orthorhombic SrIrGe$_3$ (space group Fmm2, No. 42) / SG4 / density of electronic states g(E) within roughly 0.4 eV on either side of the Fermi level 0.364 states/eV per atom
BaTeS2 (space group P4mm) / HSE06 hybrid DFT / density of electronic states g(E) within roughly 0.4 eV on either side of the Fermi level 0.081 states/eV per atom
tetragonal RuGe$_2$ (space group I4/mcm, No. 140) / r2SCAN meta-GGA / density of electronic states g(E) within roughly 0.4 eV on either side of the Fermi level 0.491 states/eV per atom / frequency of the highest optical mode at Γ in the computed cell 279.4 cm-1
tetragonal ordered Cd$_{0.75}$Hg$_{0.25}$TlCl (space group I$\bar{4}$2m, No. 121), +2.4% isotropic strain within the (001) plane / r²SCAN+SOC (remark: doubtful) / density of electronic states g(E) within roughly 0.4 eV on either side of the Fermi level 0.091 states/eV per atom
AgAuSn8 (space group C222) / r²SCAN+SOC / density of electronic states g(E) within roughly 0.4 eV on either side of the Fermi level 0.421 states/eV per atom
trigonal ordered TiS$_{1.25}$Te$_{0.75}$ (space group P3m1, No. 156) / optB88-vdW / density of electronic states g(E) within roughly 0.4 eV on either side of the Fermi level 0.570 states/eV per atom
SrNi2Si2 (space group I4/mmm) / HSE06 hybrid DFT / density of electronic states g(E) within roughly 0.4 eV on either side of the Fermi level 0.423 states/eV per atom
tetragonal Mg$_3$Zn$_2$Sn (space group P4/mmm, No. 123) / DFT (PBEsol) (remark: doubtful) / density of electronic states g(E) within roughly 0.4 eV on either side of the Fermi level 0.362 states/eV per atom
tetragonal ordered Al$_{0.5}$Ga$_{1.5}$PN (space group I4/mmm, No. 139) / LDA (VWN) / density of electronic states g(E) within roughly 0.4 eV on either side of the Fermi level 0.344 states/eV per atom
trigonal LaInGe$_2$ (space group P$\bar{3}$m1, No. 164) / r2SCAN meta-GGA / density of electronic states g(E) within roughly 0.4 eV on either side of the Fermi level 0.364 states/eV per atom / frequency of the highest optical mode at Γ in the computed cell 194.6 cm-1
hexagonal ZrW$_2$AlC$_2$ (space group P6$_3$/mmc, No. 194) / DFT (PBEsol) / density of electronic states g(E) within roughly 0.4 eV on either side of the Fermi level 0.440 states/eV per atom / Hill-averaged shear modulus G$_H$ 127.1 GPa / E$_{Hill}$ 323.6 GPa / elastic constant C$_{11}$ 387.0 GPa / elastic constant C$_{12}$ 186.5 GPa / elastic constant C$_{13}$ 152.6 GPa
AlB2-type manganese diboride (space group P6/mmm, No. 191), [0001]–[11$\bar{2}$0] shear strain: +2.25% / optB88-vdW / density of electronic states g(E) within roughly 0.4 eV on either side of the Fermi level 0.283 states/eV per atom / maximum local spin moment 2.275 μ_B / strain energy 1.499 meV/atom / tangential stress 2.787 GPa; vs measured: unstrained MnB2 (P6/mmm): ordered moment = 2.6 μB (powder, for Mn, neutron diffraction)
Sc3Bi2Se (space group C2/m) / SCAN / density of electronic states g(E) within roughly 0.4 eV on either side of the Fermi level 0.438 states/eV per atom
orthorhombic NbWMoMn (space group Imm2, No. 44) / r2SCAN meta-GGA / density of electronic states g(E) within roughly 0.4 eV on either side of the Fermi level 0.442 states/eV per atom
monoclinic LuWO$_4$ (space group P2/c, No. 13), at 20 GPa / r2SCAN meta-GGA / density of electronic states g(E) within roughly 0.4 eV on either side of the Fermi level 0.425 states/eV per atom
orthorhombic ordered WIn$_{0.5}$Ga$_{0.5}$O$_4$ (space group Imm2, No. 44) / r²SCAN-L / density of electronic states g(E) within roughly 0.4 eV on either side of the Fermi level 0.455 states/eV per atom